{"formula": "Cs2Cu2SnTe4", "sg": "C222, orthorhombic", "xc": "rSCAN", "remark": "doubtful: it includes the strain energy of another functional's geometry", "formation energy [eV per atom]": -0.6}
{"formula": "Na2SrBe2F8", "sg": "R-3m, rhombohedral", "case": "shear strain of +1.2% between the [11-20] and [1-100] directions", "xc": "HSE06", "mean distance to the nearest neighbour [Å]": 1.751, "shortest distance from Na to its first shell of neighbours [Å]": 2.366, "longest distance from Na to its first shell of neighbours [Å]": 3.039}
{"formula": "Ti2TaOs", "sg": "P4/mmm", "xc": "HSE06", "remark": "doubtful: it includes the strain energy of another functional's geometry", "formation energy [eV per atom]": -0.4}
{"formula": "Nb6FeBi2", "sg": "P-62m, hexagonal", "xc": "LDA", "density of states within about 0.2 eV of the Fermi level [states/eV per atom]": 0.817}
{"formula": "Sc3Au4", "sg": "I4/mmm", "case": "on the lattice of Sc3Cu4", "xc": "PBEsol", "bulk modulus [GPa]": 198}
{"formula": "vanadium disilicide", "sg": "I4/mmm, tetragonal", "case": "in the VGe2 lattice", "experimental value": "unstrained VSi2 (P6222): Debye temperature 665 K (calorimetric, low-temperature specific heat)", "xc": "r²SCAN", "elastic Debye temperature [K]": 653.3}
{"formula": "MgPb3Se2Te2", "sg": "Cmm2", "xc": "r²SCAN", "remark": "doubtful", "hole mass (harmonic mean over directions) [m_e]": 0.153}
{"formula": "CoPt2", "sg": "I41/amd", "case": "spins ferromagnetic", "xc": "PBEsol", "volume [Å³ per atom]": 14}
{"formula": "Sr3NbFe2Se9", "sg": "P-3m1, trigonal", "xc": "OFR2", "net magnetic moment [μB per atom]": 0.5}
{"formula": "Pt2CuAl", "sg": "Pmmm", "xc": "r²SCAN", "density [g/cm³]": 14.51, "mean distance to the nearest neighbour [Å]": 2.633, "lattice constant a [Å]": 2.842, "lattice constant b [Å]": 3.422, "lattice constant c [Å]": 5.654, "shortest distance from Pt to another atom [Å]": 2.631}
{"formula": "ordered Ga0.5Al0.5Sb0.625As0.375", "sg": "P3m1, trigonal", "xc": "HSE06", "calculated smallest direct gap [eV]": 0.202}
{"formula": "Ti3Se4", "sg": "P63/m", "xc": "SCAN+rVV10", "density of states within about 0.4 eV of the Fermi level [states/eV per atom]": 0.537}
{"formula": "Bi6O8Te", "sg": "R-3", "xc": "HLE16", "remark": "doubtful", "hole mass (harmonic mean over directions) [m_e]": 1.890}
{"formula": "PbBeZn2Se4", "sg": "P3m1", "xc": "HLE17", "calculated smallest direct gap [eV]": 1.701}
{"formula": "TaWHf2C4", "sg": "C2/m, monoclinic", "xc": "PBEsol", "bulk modulus [GPa]": 309}
{"formula": "Co7Ni2", "sg": "P-31m, trigonal", "xc": "HISS", "net magnetic moment [μB per atom]": 1.6}
{"formula": "NbHfB2", "sg": "Amm2", "case": "on the lattice of NbMoB2", "xc": "r²SCAN", "mean distance to the nearest neighbour [Å]": 2.107, "mean distance from the Hf site to its 7 nearest neighbours [Å]": 2.411}
{"formula": "Fe3RhPt2", "sg": "P3m1", "case": "on the lattice of Ru3RhPt2", "xc": "r²SCAN", "mean distance to the nearest neighbour [Å]": 2.627, "mean distance from the Fe site to its 12 nearest neighbours [Å]": 2.669}
{"formula": "Sr4MgO5", "sg": "I4/m, tetragonal", "xc": "PBEsol", "calculated smallest direct gap [eV]": 3.473}
{"formula": "Mg2AgGaTe3Se", "sg": "P1, triclinic", "xc": "PET-OMat-S (machine-learned potential)", "energy relative to the Cm order with 67% unlike pairs [meV/atom]": 6.847}
{"formula": "Mn3Ag4In", "sg": "I4/mmm", "xc": "MACE-MPA-0 (machine-learned potential)", "remark": "not the ground state", "lowest optical phonon at the zone centre (negative if imaginary) [cm⁻¹]": 83.21}
{"formula": "SrFeSn2Ge", "sg": "I4mm, tetragonal", "xc": "PBEsol", "formation energy [eV per atom]": -0.3}
{"formula": "Pb2RuTaO6", "sg": "P4/mmm, tetragonal", "xc": "HSE12s", "calculated band gap [eV]": 0.0}
{"formula": "Ca2PdGa3Al4", "sg": "P-4m2", "xc": "vdW-DF3-opt1", "density of states within about 0.2 eV of the Fermi level [states/eV per atom]": 0.326}
{"formula": "stannite-type Cu2ZnGeTe4", "case": "shear strain of +1.12% between the [001] and [100] directions", "xc": "PET-OMAD-S (machine-learned potential)", "energy relative to the unstrained cell [meV/atom]": 0.337, "shear stress [GPa]": 0.353}
{"formula": "Zn3Ga2Se6", "sg": "R3", "xc": "PET-MAD-S 1.6 (machine-learned potential)", "shear modulus (Hill average) [GPa]": 25.77, "Young's modulus (Hill average) [GPa]": 64.71, "elastic constant C11 [GPa]": 77.03, "elastic constant C12 [GPa]": 29.23, "elastic constant C13 [GPa]": 21.12, "elastic constant C33 [GPa]": 101.8}
{"formula": "CsRbOsO4", "sg": "I-4, tetragonal", "xc": "r²SCAN", "volume [Å³ per atom]": 27}
{"formula": "bismuth(III) telluride", "sg": "P-3m1, trigonal", "case": "under biaxial strain of +1% in the (0001) plane", "experimental value": "unstrained Bi2Te3 (R-3m): volume 33.95 Å³/atom (diffraction)", "xc": "rev-vdW-DF2", "volume [Å³ per atom]": 36}
{"formula": "VMn3Se6", "sg": "R-3", "case": "+1.6% biaxial strain in the (0001) plane", "xc": "r²SCAN", "net magnetic moment [μB per atom]": 1.4}
{"formula": "Li2CrBr4", "sg": "C2/m, monoclinic", "case": "under biaxial strain of +0.8% in the (010) plane", "xc": "r²SCAN", "calculated band gap [eV]": 0.9}
{"formula": "KTP-type RbTiPO5", "case": "at 10 GPa", "xc": "PBEsol", "remark": "without LO-TO splitting", "highest zone-center phonon frequency [cm⁻¹]": 1151}
{"formula": "TiTa4Fe5", "sg": "P4/mmm, tetragonal", "xc": "r²SCAN", "remark": "doubtful", "density of states within about 0.2 eV of the Fermi level [states/eV per atom]": 0.800, "spin polarisation near the Fermi level [%]": 25.41, "largest spin moment on one atom [μB]": 1.974}